Calculated properties

With vdW-DF2, we obtain for Zr2Mo5CrN8 (P2/m) (at 3 GPa) a calculated energy band gap of 0.0 eV.

With r²SCAN, we obtain for Sr2HfSi2O8 (No. 100) (remark: doubtful) a directional harmonic mean hole mass ⟨1/mh*⟩⁻¹ of 7.090 m0.

With HSE06, we obtain for CdSiO3 (Pmn21) (at 2 GPa) a calculated energy band gap of 3.6 eV. Experimentally, CdSiO3 (P21/c) at ambient pressure has a band gap of 5.1 eV (powder, 10 K, synchrotron UV-VUV luminescence excitation edge).

Calculations on SrPtSb (No. 187) with r²SCAN yield a volume per atom of 27 Å^3/atom.

With PBE+D3(BJ), we obtain for AlIn3N4 (Imm2) a calculated density of 6.291 g/cm3, an avg. NN distance rNN of 2.007 angstrom, an a-axis lattice constant of 3.336 angstrom, a cell parameter along the b axis of 10.81 angstrom, a cell parameter along the c axis of 6.257 angstrom and a ⟨dNN⟩ (In site, 3-fold coordination) of 2.139 angstrom.

Calculations on PbSbAsO6 (No. 149) (-2.4% biaxial strain in the (0001) plane) with LDA yield a volume per atom of 13 Å^3/atom.

Calculations on Ti3O5 (No. 12) (+1% biaxial strain in the (100) plane, other dimensions held) with r²SCAN yield an avg. NN distance rNN of 1.956 angstrom, a shortest O nearest-neighbour distance of 1.892 angstrom and a distance from oxygen to the furthest atom in its first coordination sphere of 2.180 angstrom.

Calculations on Ba2RuMnBi4 (I-4m2) (+1.5% biaxial strain in the (001) plane) with PBE (remark: doubtful) yield an a-axis lattice constant of 4.673 angstrom, a cell parameter along the c axis of 23.16 angstrom, a calculated density of 8.319 g/cm3, an avg. NN distance rNN of 3.085 angstrom, a shortest Bi nearest-neighbour distance of 2.697 angstrom and a distance from bismuth to the furthest atom in its first coordination sphere of 3.304 angstrom.

With PBE+D3(BJ), we obtain for TiPtSe2Te2 (No. 156) (-0.75% biaxial strain in the (0001) plane) an a-axis lattice constant of 3.752 angstrom, a cell parameter along the c axis of 22.38 angstrom, a calculated density of 7.983 g/cm3, an avg. NN distance rNN of 2.608 angstrom, a shortest Ti nearest-neighbour distance of 2.562 angstrom and a distance from titanium to the furthest atom in its first coordination sphere of 2.794 angstrom.

Calculations on WTiO4 (Cmmm) (+2% biaxial strain in the (010) plane) with LDA yield a calculated energy band gap of 0.0 eV.

With PBE, we obtain for L12 Fe3Pt (Pm-3m) a lowest zone-center optical phonon frequency (negative if imaginary) of 127.1 cm^-1.

With PBEsol, we obtain for alpha-BiFeO3 (+2% biaxial strain in the (0001) plane) a magnetic moment per atom of 0.0 μB/atom. In the lab, BiFeO3 (perovskite) shows a saturation moment per atom of 0.01 μB (in a saturating field, 5 K, weak ferromagnetism of canted antiferromagnet, epitaxial film, SQUID magnetometry).

With HSEsol, we obtain for Li2GeTeO6 (No. 146) a calculated energy band gap of 3.1 eV. In experiments on it, the band gap is 4.65 eV (powder, diffuse reflectance).

With PBE+D3(BJ), we obtain for ScNbS4 (No. 187) (remark: without LO-TO splitting) a highest optical phonon frequency at Γ of 373 cm^-1.

Calculations on Sr3FeTeO7 (No. 107) with CHGNet 0.3.0 (machine-learned potential) yield a GH of 41.60 GPa, an E_Hill of 108.1 GPa, a single-crystal elastic constant C11 of 194.2 GPa, a single-crystal elastic constant C12 of 58.02 GPa, a single-crystal elastic constant C13 of 61.23 GPa and a single-crystal elastic constant C33 of 99.79 GPa.

Calculations on NaAgO2 (No. 12) (+3% shear strain between [010] and [100]) with PBEsol yield an avg. NN distance rNN of 2.096 angstrom, a shortest Na nearest-neighbour distance of 2.383 angstrom and a distance from sodium to the furthest atom in its first coordination sphere of 2.437 angstrom.

With PET-OMAD-S (machine-learned potential), we obtain for HfSiC2 (P63mc) a volume per atom of 13 Å^3/atom.

With RPBE, we obtain for LiAgF2 (R-3m) (-2% uniaxial strain along [1-100]) (remark: doubtful) a directional harmonic mean hole mass ⟨1/mh*⟩⁻¹ of 1.354 m0.

Calculations on Na3VGe2O7 (P63/mmc) with r²SCAN yield a magnetic moment per atom of 0.2 μB/atom.

Calculations on NbZrTaO6 (P3m1) with PBEsol (remark: doubtful: it includes the strain energy of another functional's geometry) yield a formation enthalpy of -3.0 eV atom⁻¹.

Calculations on ordered CuInS0.5Se1.5 (No. 5) with PET-MAD-S 1.6 (machine-learned potential) yield an incompressibility of 61 GPa.

With PBEsol, we obtain for Sb2RuFeO6 (No. 146) a volume per atom of 12 Å^3/atom.

Calculations on MnPS3 (No. 12) (+1.5% uniaxial strain along [010]) with rev-vdW-DF2 yield an a-axis lattice constant of 5.965 angstrom, a cell parameter along the b axis of 10.55 angstrom, a cell parameter along the c axis of 6.666 angstrom, a calculated density of 3.011 g/cm3, an avg. NN distance rNN of 2.150 angstrom and a shortest P nearest-neighbour distance of 2.042 angstrom. Experiment gives MnPS3 (C2/m) a = 6.08 Å (on the paper's own axes).

Calculations on PbBi (Pm-3m) with rSCAN yield an average DOS within approximately ±0.2 eV of the Fermi level of 0.578 states/eV per atom and a Fermi-surface average of vF of 11.66 10⁵ m/s.